Simulation summary

Formula & Symmetry & Case & experiment & Functional & Remark & Result \\
\hline
monoclinic AuSbTe(1 1 0) surface & C2/c, monoclinic & slab thickness = 8.4 Å & - & HSE06 & - & calculated direct band gap 1.011 eV \\
monoclinic BGaNP & C2/m, monoclinic & nanosheet, 3 monolayers & - & HSE06+D3 & - & calculated direct band gap 3.015 eV \\
trigonal ordered Cs$_{1.5}$Rb$_{1.5}$Bi(11$\bar{2}$0) surface & P3m1, trigonal & slab thickness = 6.4 Å & - & HSE06 & - & calculated direct band gap 0.329 eV \\
perovskite HfS$_3$Sr & Pnma, orthorhombic & - & - & rVV10 & - & calculated direct band gap 1.503 eV \\
monoclinic SSb$_2$Te$_2$ & P2/m, monoclinic & nanosheet, 2 monolayers & - & rev-vdW-DF2 & - & calculated direct band gap 0.360 eV \\
monoclinic ordered Hf$_{0.8}$Zr$_{0.2}$S$_2$ & C2/m, monoclinic & nanosheet, 2 monolayers & - & HSE06+D3 & - & calculated direct band gap 2.027 eV \\
rhombohedral Pb$_3$SSn$_2$Te$_4$(11$\bar{2}$0) surface & R3m, rhombohedral & slab thickness = 6.7 Å & - & r2SCAN & - & calculated direct band gap 0.638 eV \\
LaAlO3 & C2/c & (001) surface, 11.3 Å film & bulk LaAlO3 (R-3c): band gap 5.6 eV (single crystal, optical measurement) & PBEsol & - & calculated direct band gap 3.393 eV \\
heterogenite-3R (CoHO$_2$) & - & - & - & HSE06 & - & calculated direct band gap 4.229 eV \\
monoclinic GaIn$_3$Se$_2$Te$_2$ & Pm, monoclinic & nanosheet, 1L & - & r2SCAN+D3(BJ) & - & calculated direct band gap 1.607 eV \\
monoclinic GaS$_2$SbTe & Cc, monoclinic & - & - & HISS & - & calculated direct band gap 1.992 eV; reciprocal of the direction-averaged inverse hole effective mass 0.368 mₑ \\
orthorhombic Cd$_4$HgSSe$_4$(1 0 0) surface & Imm2, orthorhombic & slab thickness = 8.6 Å & - & PBEsol & - & calculated direct band gap 1.167 eV \\
rhombohedral F$_6$GeSr & R$\bar{3}$m, rhombohedral & - & - & optB88-vdW & - & calculated direct band gap 4.973 eV \\
Te$_4$Ti$_3$ & - & film, in (110) orientation,, thickness ≈ 7 Å & - & TASK & doubtful: the gap is so narrow that the bands may be crossed or inverted & calculated direct band gap 0.084 eV \\
monoclinic SSeW & Pm, monoclinic & nanosheet, 2 monolayers & SSeW (alloy, P63/mmc): optical gap 1.77 eV (1 layer, micro-photoluminescence peak) & HISS & - & calculated direct band gap 2.137 eV; reciprocal of the direction-averaged inverse hole effective mass 0.952 mₑ \\
LuScO2 & R-3m & (11-20) surface, 5.2 Å film & - & HSE06 & doubtful: the gap is so narrow that the bands may be crossed or inverted & calculated direct band gap 0.352 eV \\